Calculated properties

Within PBEsol, tetragonal ThSb₂ (space group P4/nmm) (under biaxial strain of +0.75% in the (110) plane) is found to have an average volume per atom of 28.9 Å^3/atom. In the lab, unstrained ThSb2 (P4/nmm) shows a volume of 28.97 Å³/atom (diffraction).
Within PBEsol, NiAs-type MoN (under biaxial strain of +2.25% in the (112̄0) plane) is found to have a density of states N(E) averaged over approximately E_F ± 0.2 eV of 0.510 states/eV per atom, an average v_F of 6.577 10⁵ m/s, a strain energy E_s of 23.30 meV atom⁻¹ and a direction-averaged in-plane stress σ_ip (positive for tension) of 16.66 GPa.
rhombohedral ordered Ga₀.₇₅Al₀.₂₅As (space group R3m) (-1% uniaxial strain parallel to [11̄00]) was studied in PET-MAD-S 1.6 (machine-learned potential), where its strain energy E_s equals 0.724 meV atom⁻¹ and its uniaxial normal stress (compression negative) equals -1.039 GPa.
Within SevenNet-0 (machine-learned potential), YInN2 (space group Imm2) is found to have a modulus of rigidity (Hill average) of 78.84 GPa, a VRH-averaged elastic modulus E of 202.2 GPa, a Γ-point frequency of the computational cell's topmost phonon branch of 485.8 cm^-1 and an E − E(P4/nmm ordering) of -13.32 meV atom⁻¹.
Within PBE, TaNbW2Si8 (space group Cmmm) (Cmmm order with 50% unlike pairs) is found to have a computed E_g of 0.00 eV.
Within MACE-MPA-0 (machine-learned potential), trigonal AlGa₂Sb₃ (space group P3m1) is found to have an average volume per atom of 29.8 Å^3/atom.
monoclinic AuScCl₄ (space group C2/m) was studied in PBE+D3(BJ), where its mean distance between the scandium site and the 6 closest atoms equals 2.507 Å.
trigonal ordered AlAs₀.₅Sb₀.₅ (space group P3m1) was studied in PBEsol0, where its computed direct gap E_g,dir equals 1.554 eV.
Within LAK, monoclinic MoCr₃O₈ (space group P2/m) (-2.4% uniaxial strain parallel to [001]) is found to have a density of states N(E) averaged over approximately E_F ± 0.4 eV of 0.271 states/eV per atom, a spin polarization near E_F of 78.84 % and a highest spin moment of any atom of 2.561 μB.
Within PW91, orthorhombic Ge₄C (space group Imma) (in the Si₄C lattice) is found to have a computed E_g of 0.00 eV.
Within PBE, trigonal NiCo₂Si₂ (space group P3m1) is found to have a formation enthalpy of -0.35 eV per atom.
rock-salt TiC was studied in PBEsol (remark: without LO-TO splitting), where its ω_max(Γ) equals 541 cm^-1.
Within LDA, cubic Ce (space group Fm3̄m) (initial structure: fcc) is found to have a density of states N(E) averaged over approximately E_F ± 0.4 eV of 2.628 states/eV per atom.
Within PBE, trigonal Y₂Ga₅BN₈ (space group P3m1) (pressure: 9 GPa) is found to have a computed direct gap E_g,dir of 1.635 eV.
monoclinic ordered Ta₀.₅Nb₀.₅N (space group C2) was studied in PBE, where its crystallographic density D_x equals 11.45 g/cm³, its mean distance to the closest neighbouring atom equals 2.219 Å, its unit cell dimension a equals 4.121 Å, its cell parameter along the b axis equals 10.31 Å, its cell length c equals 6.515 Å and its interaxial angle β in the conventional cell equals 108.4 °.
ZrSiO4 (space group P2) was studied in PBE, where its crystallographic density D_x equals 2.701 g/cm³, its mean distance to the closest neighbouring atom equals 1.723 Å, its unit cell dimension a equals 6.128 Å, its cell parameter along the b axis equals 5.640 Å, its cell length c equals 9.781 Å and its interaxial angle β in the conventional cell equals 90.54 °. Experiment gives ZrSiO4 (zircon, I41/amd) a density of 4.7 g/cm³ (mineral).
Within r2SCAN+rVV10, trigonal CuSnAl₂S₅ (space group P3m1) (pressure: 2 GPa) is found to have a density of states N(E) averaged over approximately E_F ± 0.2 eV of 0.309 states/eV per atom.
AgGaTe2 (space group I-42d) was studied in PBE0@PBE, where its computed direct gap E_g,dir equals 1.765 eV. As measured, it has a band gap of 1.32 eV.
Within PBE, rhombohedral Pb₃Zn₂S₃Se₂ (space group R3m) is found to have a formation enthalpy of -0.47 eV per atom.
Within LDA, WMoTe4 (space group P-6m2) (-1.6% biaxial strain in the (0001) plane) is found to have an average volume per atom of 23.2 Å^3/atom.
cubic Mn₃GaN (space group Pm3̄m) was studied in LDA, where its net magnetic moment μ equals 0.58 Bohr magnetons per atom.
Within vdW-DF-cx, monoclinic ordered Sn₀.₆₂₅Ge₀.₃₇₅O (space group Cm) (remark: doubtful: it includes the strain energy of another functional's geometry) is found to have a formation enthalpy of -1.27 eV per atom.
Within PBE, monoclinic ordered Ga₀.₂₅Al₀.₇₅As (space group Pm) (+2.25% [001]/[100] shear strain) is found to have a computed direct gap E_g,dir of 1.017 eV. Experimentally, unstrained Ga0.25Al0.75As (alloy, F-43m) has a smallest direct gap of 2.42 eV (300 K, Schottky barrier photoresponse).
Within PBE, tetragonal ordered Zr₀.₅Ti₀.₅Cu (space group P4mm) (remark: doubtful: it includes the strain energy of another functional's geometry) is found to have a formation enthalpy of -0.08 eV per atom.